Simulation summary

r²SCAN run on rhombohedral K4BeSb2 in R-3m finished: magnetization M = 0.00 μB/atom
HSE06 run on triclinic BaGa2GeS6 in P1 finished: calculated electronic band gap = 3.76 eV [experimental value: BaGa2GeS6 (R3): band gap 3.37 eV]